PbSrAsBr (R3m)
functional: HSE
onset of strong absorption (10 per μm): 2.499 eV
reflectance at 589 nm: 27.23 %
refractive index at 589 nm: 3.179
extinction coefficient at 589 nm: 0.106
refractive index at 193 nm: 1.078
extinction coefficient at 193 nm: 2.012

brookite (TiO$_2$)
functional: GGA-PBEsol
onset of strong absorption (10 per μm): 2.953 eV
reflectance at 589 nm: 25.17 %
refractive index at 589 nm: 3.013
extinction coefficient at 589 nm: 0.000
refractive index at 193 nm: 2.263
extinction coefficient at 193 nm: 1.108
experiment: refractive index 2.6 (brookite, at 500 nm)

B20 RuGe (P213)
functional: GGA-PBEsol
onset of strong absorption (10 per μm): 0.314 eV
reflectance at 589 nm: 53.16 %
refractive index at 589 nm: 4.323
extinction coefficient at 589 nm: 2.930
refractive index at 193 nm: 2.385
extinction coefficient at 193 nm: 2.898

tetragonal PbGeAs$_2$ (I-42d)
functional: HSE
onset of strong absorption (10 per μm): 1.218 eV
reflectance at 589 nm: 57.07 %
refractive index at 589 nm: 4.350
extinction coefficient at 589 nm: 3.451
refractive index at 193 nm: 0.979
extinction coefficient at 193 nm: 2.311

KAsN2 (Fd-3m)
functional: r²SCAN
onset of strong absorption (10 per μm): 3.356 eV
reflectance at 589 nm: 14.13 %
refractive index at 589 nm: 2.204
extinction coefficient at 589 nm: 0.044
refractive index at 193 nm: 2.078
extinction coefficient at 193 nm: 0.981

rhombohedral CO$_2$ (R-3m), under 1.5 GPa
functional: rVV10
onset of strong absorption (10 per μm): 7.462 eV
reflectance at 589 nm: 6.357 %
refractive index at 589 nm: 1.674
extinction coefficient at 589 nm: 0.000
refractive index at 193 nm: 2.097
extinction coefficient at 193 nm: 0.000
experiment: CO2 (cubic) at ambient pressure: refractive index 1.4 (at 589 nm, solid CO2)

orthorhombic BAsH$_5$Br (Cmc2$_1$)
functional: HSE06+D3
onset of strong absorption (10 per μm): 6.204 eV
reflectance at 589 nm: 6.693 %
refractive index at 589 nm: 1.698
extinction coefficient at 589 nm: 0.000
refractive index at 193 nm: 2.268
extinction coefficient at 193 nm: 0.340

rhombohedral H$_4$GeNBr$_3$ (R3), in the H$_4$GeNCl$_3$ lattice
functional: r2SCAN+D3(BJ)
onset of strong absorption (10 per μm): 2.177 eV
reflectance at 589 nm: 23.68 %
refractive index at 589 nm: 2.873
extinction coefficient at 589 nm: 0.241
refractive index at 193 nm: 1.897
extinction coefficient at 193 nm: 0.783

tetragonal ordered CdS$_{0.8}$Se$_{0.2}$ (I4/m), +1% [001] uniaxial strain
functional: TM
onset of strong absorption (10 per μm): 2.608 eV
reflectance at 589 nm: 30.55 %
refractive index at 589 nm: 3.462
extinction coefficient at 589 nm: 0.170
refractive index at 193 nm: 1.530
extinction coefficient at 193 nm: 1.853

tetragonal Pb$_2$ZnWO$_6$ (I4/m)
functional: GAM
onset of strong absorption (10 per μm): 3.011 eV
reflectance at 589 nm: 24.39 %
refractive index at 589 nm: 2.951
extinction coefficient at 589 nm: 0.000
refractive index at 193 nm: 1.999
extinction coefficient at 193 nm: 1.734

AgNbO3 (C2/m)
functional: r²SCAN
onset of strong absorption (10 per μm): 3.091 eV
reflectance at 589 nm: 18.71 %
refractive index at 589 nm: 2.524
extinction coefficient at 589 nm: 0.000
refractive index at 193 nm: 2.040
extinction coefficient at 193 nm: 1.129

cubic As$_4$SiS$_8$ (F-43m), under 4.5 GPa
functional: r²SCAN
onset of strong absorption (10 per μm): 2.111 eV
reflectance at 589 nm: 41.92 %
refractive index at 589 nm: 4.627
extinction coefficient at 589 nm: 0.447
refractive index at 193 nm: 1.639
extinction coefficient at 193 nm: 2.228

tetragonal Li$_2$YSbS$_4$ (I-4m2)
functional: HSE
remark: doubtful: the k-mesh, or the interpolation on it, may be too coarse
onset of strong absorption (10 per μm): 0.215 eV
reflectance at 589 nm: 80.35 %
refractive index at 589 nm: 0.950
extinction coefficient at 589 nm: 3.941

orthorhombic HfGeO$_4$ (Cmmm)
functional: LAK
onset of strong absorption (10 per μm): 5.764 eV
reflectance at 589 nm: 11.93 %
refractive index at 589 nm: 2.055
extinction coefficient at 589 nm: 0.000
refractive index at 193 nm: 2.844
extinction coefficient at 193 nm: 0.644

monoclinic PdTeO$_3$ (P2$_1$/m), +1% (001) biaxial strain
functional: evGW0@PBEsol
onset of strong absorption (10 per μm): 2.938 eV
reflectance at 589 nm: 18.61 %
refractive index at 589 nm: 2.517
extinction coefficient at 589 nm: 0.008
refractive index at 193 nm: 2.202
extinction coefficient at 193 nm: 1.241

rhombohedral MgLa$_2$ZrO$_6$ (R-3), +1.5% (0001) biaxial strain
functional: r²SCAN
onset of strong absorption (10 per μm): 5.103 eV
reflectance at 589 nm: 13.60 %
refractive index at 589 nm: 2.168
extinction coefficient at 589 nm: 0.000
refractive index at 193 nm: 2.427
extinction coefficient at 193 nm: 1.016

low quartz (SiO$_2$), +2.4% shear deformation between [11-20] and [0001]
functional: r²SCAN
onset of strong absorption (10 per μm): 8.420 eV
reflectance at 589 nm: 4.537 %
refractive index at 589 nm: 1.541
extinction coefficient at 589 nm: 0.000
refractive index at 193 nm: 1.670
extinction coefficient at 193 nm: 0.000
experiment: unstrained SiO2 (quartz, P3121): refractive index 1.553 (at 589.3 nm, 293 K)

orthorhombic HfSeTe (I2$_1$2$_1$2$_1$)
functional: evGW@r2SCAN
onset of strong absorption (10 per μm): 3.362 eV
reflectance at 589 nm: 18.10 %
refractive index at 589 nm: 2.481
extinction coefficient at 589 nm: 0.000
refractive index at 193 nm: 1.984
extinction coefficient at 193 nm: 1.083

monoclinic ordered Ga$_{0.4}$Al$_{0.6}$P (Cm), -0.75% [100] uniaxial strain
functional: r²SCAN
onset of strong absorption (10 per μm): 3.484 eV
reflectance at 589 nm: 26.83 %
refractive index at 589 nm: 3.149
extinction coefficient at 589 nm: 0.000
refractive index at 193 nm: 1.616
extinction coefficient at 193 nm: 3.051

trigonal Mg$_3$Zn$_3$Se$_5$Te (P3m1)
functional: SCAN0
onset of strong absorption (10 per μm): 4.564 eV
reflectance at 589 nm: 15.06 %
refractive index at 589 nm: 2.268
extinction coefficient at 589 nm: 0.000
refractive index at 193 nm: 2.991
extinction coefficient at 193 nm: 1.299

orthorhombic BiMoN$_3$ (Ama2)
functional: evGW0@r2SCAN
onset of strong absorption (10 per μm): 1.966 eV
reflectance at 589 nm: 38.47 %
refractive index at 589 nm: 4.043
extinction coefficient at 589 nm: 0.922
refractive index at 193 nm: 2.128
extinction coefficient at 193 nm: 1.910

InB4N5 (Imm2)
functional: mTASK
onset of strong absorption (10 per μm): 4.942 eV
reflectance at 589 nm: 14.29 %
refractive index at 589 nm: 2.216
extinction coefficient at 589 nm: 0.000
refractive index at 193 nm: 2.314
extinction coefficient at 193 nm: 0.467

monoclinic Li$_5$AgS$_4$ (C2/m)
functional: r²SCAN
onset of strong absorption (10 per μm): 1.131 eV
reflectance at 589 nm: 25.95 %
refractive index at 589 nm: 1.833
extinction coefficient at 589 nm: 1.370
refractive index at 193 nm: 2.151
extinction coefficient at 193 nm: 0.696

body-centered cubic Ag$_3$PO$_4$, +2.25% biaxial (001) strain at constant perpendicular cell length
functional: HSE
onset of strong absorption (10 per μm): 5.060 eV
reflectance at 589 nm: 8.435 %
refractive index at 589 nm: 1.819
extinction coefficient at 589 nm: 0.009
refractive index at 193 nm: 2.116
extinction coefficient at 193 nm: 0.485
experiment: unstrained Ag3PO4 (P-43n): refractive index 1.975 (powder, at 589 nm, grain immersion in index oils)

cubic Kr (Fm-3m), under 6 GPa
functional: HISS
onset of strong absorption (10 per μm): 10.48 eV
reflectance at 589 nm: 5.279 %
refractive index at 589 nm: 1.597
extinction coefficient at 589 nm: 0.000
refractive index at 193 nm: 1.702
extinction coefficient at 193 nm: 0.000
experiment: Kr (solid, Fm-3m) at ambient pressure: refractive index 1.367 (at 589 nm, 67 K)

tetragonal RbAgC$_2$ (P4$_2$/mmc), in the CsAgC$_2$ lattice
functional: HSE12s
onset of strong absorption (10 per μm): 4.132 eV
reflectance at 589 nm: 7.938 %
refractive index at 589 nm: 1.784
extinction coefficient at 589 nm: 0.000
refractive index at 193 nm: 1.393
extinction coefficient at 193 nm: 0.670

orthorhombic CsMg$_3$ZnPAs$_2$ (Pmm2), -1.5% biaxial (010) strain at constant perpendicular cell length
functional: GW (G₀W₀@r2SCAN)
onset of strong absorption (10 per μm): 3.200 eV
reflectance at 589 nm: 24.49 %
refractive index at 589 nm: 2.958
extinction coefficient at 589 nm: 0.046
refractive index at 193 nm: 1.454
extinction coefficient at 193 nm: 2.348

SnZrO3 (Amm2)
functional: GGA-PBEsol
onset of strong absorption (10 per μm): 3.068 eV
reflectance at 589 nm: 22.29 %
refractive index at 589 nm: 2.789
extinction coefficient at 589 nm: 0.000
refractive index at 193 nm: 2.269
extinction coefficient at 193 nm: 2.084

orthorhombic Y$_2$Ga$_4$ScAlN$_8$ (Amm2), under uniaxial strain of -3% in the [001] direction, other dimensions fixed
functional: r²SCAN
onset of strong absorption (10 per μm): 3.578 eV
reflectance at 589 nm: 20.13 %
refractive index at 589 nm: 2.628
extinction coefficient at 589 nm: 0.000
refractive index at 193 nm: 2.373
extinction coefficient at 193 nm: 1.783

hexagonal delafossite YCuO$_2$, -4.5% biaxial (0001) strain at constant perpendicular cell length
functional: HSE
onset of strong absorption (10 per μm): 4.160 eV
reflectance at 589 nm: 11.81 %
refractive index at 589 nm: 2.047
extinction coefficient at 589 nm: 0.000
refractive index at 193 nm: 1.701
extinction coefficient at 193 nm: 0.774

tetragonal Au$_2$GaAsSe$_4$ (I-4), in the Ag$_2$GaAsSe$_4$ lattice
functional: HSE
onset of strong absorption (10 per μm): 1.594 eV
reflectance at 589 nm: 35.41 %
refractive index at 589 nm: 3.400
extinction coefficient at 589 nm: 1.302
refractive index at 193 nm: 2.149
extinction coefficient at 193 nm: 1.609

YLuLa2O6 (P-3m1)
functional: SCAN
onset of strong absorption (10 per μm): 4.768 eV
reflectance at 589 nm: 12.80 %
refractive index at 589 nm: 2.114
extinction coefficient at 589 nm: 0.000
refractive index at 193 nm: 2.787
extinction coefficient at 193 nm: 1.002